In the lab, PbS (Fm-3m) shows a band gap of 0.4 eV (bulk).
Task: estimate the HSE06+D3 result for galena (PbS).
Answer: computed E_g 0.6 eV

Task: estimate the r2SCAN result for La3Au7Ge4 (space group C2/m).
Answer: computed E_g 0.0 eV

Q: What does r²SCAN+rVV10 give for Ag2TiTeO6 (space group R3)?
A: The computed E_g is 1.2 eV.

Experiment gives TiO2 (Pbcn) a band gap of 3.18 eV (powder, nanostructure, valence-loss EELS and UV-VIS diffuse reflectance).
Task: estimate the HSE06 result for columbite TiO2.
Answer: computed E_g 4.2 eV